First-principles data

With TM, we obtain for MoPt₅ in P6̄2m, #189 an E_f of -0.17 eV/atom.
Calculations on Hf5WZn2 in I4/mmm with DFT-PBEsol (remark: doubtful: it relaxed to a cell whose proportions differ from the given one's by over 8%) yield an E_f of -0.04 eV/atom.
With PET-OMat-S (machine-learned potential), we obtain for CoGe₂Ni₃ in P4mm, #99 an E_f of -0.21 eV/atom.
With DFT-r2SCAN, we obtain for PdPt₅V₄ in P4/mmm, #123 an E_f of -0.55 eV/atom.
With DFT-r2SCAN, we obtain for AsGa₇N₃P₃ in Imm2, #44 an E_f of -0.35 eV/atom.
With DFT-r2SCAN, we obtain for Mg₃Mn₃Se₂Te₄ in Cm, #8 (remark: doubtful: it includes the strain energy of another functional's geometry) an E_f of -0.91 eV/atom.
Calculations on Fe6GaIn in P4/mmm with optB86b-vdW (remark: doubtful: it includes the strain energy of another functional's geometry) yield an E_f of 0.02 eV/atom.
Calculations on AuTi₃ in P4/mmm, #123 with RPA@r2SCAN yield an E_f of -0.23 eV/atom.
Experiment gives LiAlO2 (phase not stated) a formation enthalpy of -284.5 kcal/mol. With RPA@r2SCAN, we obtain for lithium aluminum oxide in Aem2, #39 an E_f of -2.92 eV/atom.
Calculations on CoNi₂PtW₂ in P4mm, #99 with vdW-DF-cx (remark: doubtful: it includes the strain energy of another functional's geometry) yield an E_f of 0.00 eV/atom.
With SCAN+rVV10, we obtain for C₂Ga₂Ta₅Ti in Amm2, #38 an E_f of -0.59 eV/atom.
With SCAN+rVV10, we obtain for Cr₂Cu₂S₅Sr₂Te in Pm, #6 (remark: doubtful: it includes the strain energy of another functional's geometry) an E_f of -1.21 eV/atom.
With DFT-r2SCAN, we obtain for Ag₁₂NbSb₂Zr in I4/mmm, #139 an E_f of 0.20 eV/atom.
Calculations on HfN₅Ti₄ in I4/mmm, #139 with r2SCAN+SOC (remark: doubtful: it includes the strain energy of another functional's geometry) yield an E_f of -1.92 eV/atom.
With rev-vdW-DF2, we obtain for Ti2MoS4Se2 in P3m1 an E_f of -1.10 eV/atom.
Calculations on CoNiPtSi₆ in P3m1, #156 with vdW-DF-cx (remark: doubtful: it includes the strain energy of another functional's geometry) yield an E_f of -0.42 eV/atom.
Calculations on Bi₂PdZr₆ in P6̄2m, #189 with DFT-HSE06 yield an E_f of -0.53 eV/atom.
Calculations on GaMnNb in P6₃/mmc, #194 with DFT-PBEsol yield an E_f of -0.22 eV/atom.
With BEEF-vdW, we obtain for Al₃NiZr₂ in R3̄m, #166 an E_f of -0.60 eV/atom.
With DFT-HSE06, we obtain for MgLi2SiS4 in I-42m an E_f of -1.26 eV/atom.
With DFT-PBEsol, we obtain for AlCu₁₀In in P6̄2m, #189 an E_f of -0.05 eV/atom.
With DFT-r2SCAN, we obtain for SeSnZn in R3m, #160 (remark: doubtful: it relaxed to a cell whose proportions differ from the given one's by over 8%) an E_f of 0.16 eV/atom.
As measured, CdSe (P63mc) has a formation enthalpy of -144.4 kJ/mol, or -0.7483 eV/atom (298 K, third-law analysis of optical vapour pressures and published emf data). With r2SCAN+D3(BJ), we obtain for cadmium selenide in P6₃/mmc, #194 (C2/m before relaxation) an E_f of -0.63 eV/atom.
Calculations on Li3Mg in I4/mmm with RPA@r2SCAN yield an E_f of -0.03 eV/atom.
With DFT-PBEsol, we obtain for BeHg₂Te₃ in P3̄m1, #164 an E_f of 0.00 eV/atom.
With DFT-r2SCAN, we obtain for Al₅FeNi₄ in P4/mmm, #123 an E_f of -0.59 eV/atom.
With DFT-r2SCAN, we obtain for La2CoAg in P2/m an E_f of -0.06 eV/atom.
With DFT (LDA), we obtain for HfS₃Te₃Zr₂ in Cm, #8 (remark: doubtful: it includes the strain energy of another functional's geometry) an E_f of -1.32 eV/atom.
Calculations on TiPdCuIn in F-43m with DFT-HSE06 (remark: doubtful: it includes the strain energy of another functional's geometry) yield an E_f of -0.46 eV/atom.
With SevenNet-l3i5+D3(BJ) (machine-learned potential), we obtain for CI₂Sc₂ in R3̄m, #166 (C2/m before relaxation) an E_f of -1.17 eV/atom.
With MACE-MPA-0 (machine-learned potential), we obtain for Cu₂DyPb in Fm3̄m, #225 an E_f of -0.20 eV/atom.
With AM05, we obtain for Y3AgO in P4/mbm (remark: doubtful: it includes the strain energy of another functional's geometry) an E_f of -1.28 eV/atom.